Simulation summary

| Formula | Space group | Case | observed | Theory | Remark | Result |
|---|---|---|---|---|---|---|
| face-centered cubic Cd | - | - | Cd (P63/mmc): Poisson's ratio = 0.3 (polycrystal, 295 K) | PBEsol+D3(BJ) | - | Poisson's ratio (Hill average) 0.465 |
| Ni<sub>3</sub>Si | Pm-3m, no. 221 | - | - | LDA | - | Poisson's ratio (Hill average) 0.295; longitudinal speed of sound in a polycrystal 7.167 km/s; transverse speed of sound in a polycrystal 3.866 km/s; elastic Debye temperature 595.0 K |
| half-Heusler PdScSb | F-43m, no. 216 | - | - | PBE | - | Poisson's ratio (Hill average) 0.300; longitudinal speed of sound in a polycrystal 4.792 km/s; transverse speed of sound in a polycrystal 2.560 km/s; elastic Debye temperature 305.5 K |
| Sc3TlN | Pm-3m | - | - | PBE | - | Poisson's ratio (Hill average) 0.199; longitudinal speed of sound in a polycrystal 5.654 km/s; transverse speed of sound in a polycrystal 3.465 km/s; elastic Debye temperature 435.2 K |
| half-Heusler PtYSb | - | - | longitudinal speed of sound = 4.409 km/s (polycrystal, 92.4% dense, ultrasonic pulse echo), transverse speed of sound = 2.512 km/s (polycrystal, 92.4% dense, ultrasonic pulse echo), Debye temperature = 283 K (polycrystal, 92.4% dense, from elastic constants, from ultrasonic pulse-echo speeds of sound) | r2SCAN | - | Poisson's ratio (Hill average) 0.290; longitudinal speed of sound in a polycrystal 4.347 km/s; transverse speed of sound in a polycrystal 2.365 km/s; elastic Debye temperature 273.1 K |
| zinc-blende MgSe | F-43m, no. 216 | - | - | PBEsol+D3(BJ) | - | Poisson's ratio (Hill average) 0.368; longitudinal speed of sound in a polycrystal 4.628 km/s; transverse speed of sound in a polycrystal 2.115 km/s; elastic Debye temperature 239.9 K |
| fcc Ni | - | started as Fmmm | Poisson's ratio = 0.31 (fcc), longitudinal speed of sound = 6040 m/s, or 6.04 km/s (298 K), transverse speed of sound = 3000 m/s, or 3 km/s (298 K), Debye temperature = 456 K (calorimetric, low-temperature limit) | ADP (force field) | - | Poisson's ratio (Hill average) 0.296; longitudinal speed of sound in a polycrystal 5.745 km/s; transverse speed of sound in a polycrystal 3.090 km/s; elastic Debye temperature 463.2 K |
| Mo<sub>3</sub>TaC<sub>4</sub> | Pm-3m, no. 221 | - | - | PBE | - | Poisson's ratio (Hill average) 0.280; longitudinal speed of sound in a polycrystal 7.452 km/s; transverse speed of sound in a polycrystal 4.120 km/s; elastic Debye temperature 621.4 K |
| cubic TiS2 | Fd-3m | - | TiS2 (P-3m1): Debye temperature = 234 K (powder, calorimetric, from T^3 term, counting one atom per formula unit, low-temperature heat capacity) | GFN1-xTB (tight binding) | - | Poisson's ratio (Hill average) 0.246; longitudinal speed of sound in a polycrystal 4.089 km/s; transverse speed of sound in a polycrystal 2.373 km/s; elastic Debye temperature 294.9 K |
| NbO | Pm-3m, no. 221 | - | Debye temperature = 657 K (ordered defect NaCl, calorimetric, extrapolated to 0 K) | PBEsol | - | Poisson's ratio (Hill average) 0.246; longitudinal speed of sound in a polycrystal 8.069 km/s; transverse speed of sound in a polycrystal 4.685 km/s; elastic Debye temperature 671.0 K |
| GaIn<sub>3</sub>P<sub>4</sub> | P-43m, no. 215 | - | - | PBE | - | Poisson's ratio (Hill average) 0.267; Vickers hardness (empirical estimate) 5.261 GPa; longitudinal speed of sound in a polycrystal 4.946 km/s; transverse speed of sound in a polycrystal 2.790 km/s; elastic Debye temperature 316.2 K |
| zinc-blende GaP | - | - | Poisson's ratio = 0.31 (single crystal), Knoop hardness = 9 GPa, longitudinal speed of sound = 6.32 km/s (298 K), transverse speed of sound = 3.75 km/s, Debye temperature = 445 K (zincblende) | PBE | - | Poisson's ratio (Hill average) 0.221; Vickers hardness (empirical estimate) 7.743 GPa; longitudinal speed of sound in a polycrystal 5.969 km/s; transverse speed of sound in a polycrystal 3.574 km/s; elastic Debye temperature 427.9 K |
| diamond cubic Si | Fd-3m | - | Poisson's ratio = 0.28 (cubic), microindentation hardness = 1100 kgf/mm², or 10.79 GPa (293 K, as cast), longitudinal speed of sound = 8.4 km/s (298 K), transverse speed of sound = 5845 m/s (diamond, 298 K), Debye temperature = 625 K (diamond type) | PBE | - | Poisson's ratio (Hill average) 0.216; Vickers hardness (empirical estimate) 9.379 GPa; longitudinal speed of sound in a polycrystal 8.685 km/s; transverse speed of sound in a polycrystal 5.228 km/s; elastic Debye temperature 628.7 K |
| cubic perovskite SnMgO<sub>3</sub> | - | - | - | PBE | - | Poisson's ratio (Hill average) 0.304; longitudinal speed of sound in a polycrystal 7.118 km/s; transverse speed of sound in a polycrystal 3.777 km/s; elastic Debye temperature 533.9 K |
| TlMnF3 | Pm-3m | - | - | PBE | not the ground state | Poisson's ratio (Hill average) 0.339; longitudinal speed of sound in a polycrystal 3.815 km/s; transverse speed of sound in a polycrystal 1.883 km/s; elastic Debye temperature 250.2 K |
| L12-ordered AgCu<sub>3</sub> | - | - | - | PBEsol | - | Poisson's ratio (Hill average) 0.348; longitudinal speed of sound in a polycrystal 4.737 km/s; transverse speed of sound in a polycrystal 2.285 km/s; elastic Debye temperature 327.5 K |
| rock-salt HfC | Fm-3m, no. 225 | - | Poisson's ratio = 0.18 (cubic), Debye temperature = 552 K (NaCl type, from elastic constants) | PBE | - | Poisson's ratio (Hill average) 0.191; longitudinal speed of sound in a polycrystal 6.316 km/s; transverse speed of sound in a polycrystal 3.902 km/s; elastic Debye temperature 554.8 K |
| MoHf<sub>3</sub>C<sub>4</sub> | Pm-3m, no. 221 | - | - | r2SCAN | - | Poisson's ratio (Hill average) 0.209; longitudinal speed of sound in a polycrystal 6.717 km/s; transverse speed of sound in a polycrystal 4.072 km/s; elastic Debye temperature 587.9 K |
| cubic ZrSrO<sub>3</sub> | Pm-3m, no. 221 | - | ZrSrO3 (Pnma): Poisson's ratio = 0.25 | PBE | - | Poisson's ratio (Hill average) 0.255; longitudinal speed of sound in a polycrystal 7.245 km/s; transverse speed of sound in a polycrystal 4.152 km/s; elastic Debye temperature 562.9 K |
| B1 CaO | - | - | Poisson's ratio = 0.23, longitudinal speed of sound = 8.118 km/s (rock salt, 298 K, Hill average of single-crystal constants, ultrasonic pulse), transverse speed of sound = 4.739 km/s (rock salt, 273 K, Hill average of single-crystal constants, ultrasonic pulse), Debye temperature = 674.4 K (rock salt, 298 K, from elastic constants, Hill average, pulse ultrasonics) | r²SCAN+D3(BJ) | - | Poisson's ratio (Hill average) 0.215; longitudinal speed of sound in a polycrystal 8.300 km/s; transverse speed of sound in a polycrystal 5.001 km/s; elastic Debye temperature 687.7 K |
| zinc-blende GaSb | - | - | Poisson's ratio = 0.3 (sphalerite), Knoop hardness = 4.48 GPa (sphalerite, varies by 0.27 GPa with indenter orientation), transverse speed of sound = 2.52 km/s | r2SCAN | doubtful | Poisson's ratio (Hill average) 0.233; Vickers hardness (empirical estimate) 5.251 GPa; transverse speed of sound in a polycrystal 2.511 km/s |
| sulvanite Cu3NbS4 | P-43m | - | - | r2SCAN | - | Poisson's ratio (Hill average) 0.240; longitudinal speed of sound in a polycrystal 4.382 km/s; transverse speed of sound in a polycrystal 2.562 km/s; elastic Debye temperature 308.3 K |
| TiSiO4 | F-43m | started as F-43m | - | PBEsol | - | Poisson's ratio (Hill average) 0.397; longitudinal speed of sound in a polycrystal 8.935 km/s; transverse speed of sound in a polycrystal 3.689 km/s; elastic Debye temperature 453.3 K |
| CuCl | F-43m, no. 216 | on the lattice of CuBr | unstrained CuCl (sphalerite, F-43m): Debye temperature = 240 K (300 K); unstrained CuCl (zincblende, F-43m): Poisson's ratio = 0.396 (Hill average from single-crystal stiffnesses, ultrasonic pulse), longitudinal speed of sound = 3.512 km/s (Hill average from single-crystal stiffnesses, ultrasonic pulse), transverse speed of sound = 1.456 km/s (Hill average from single-crystal stiffnesses, ultrasonic pulse) | GFN1-xTB (tight binding) | - | Poisson's ratio (Hill average) 0.254; longitudinal speed of sound in a polycrystal 3.892 km/s; transverse speed of sound in a polycrystal 2.235 km/s; elastic Debye temperature 254.5 K |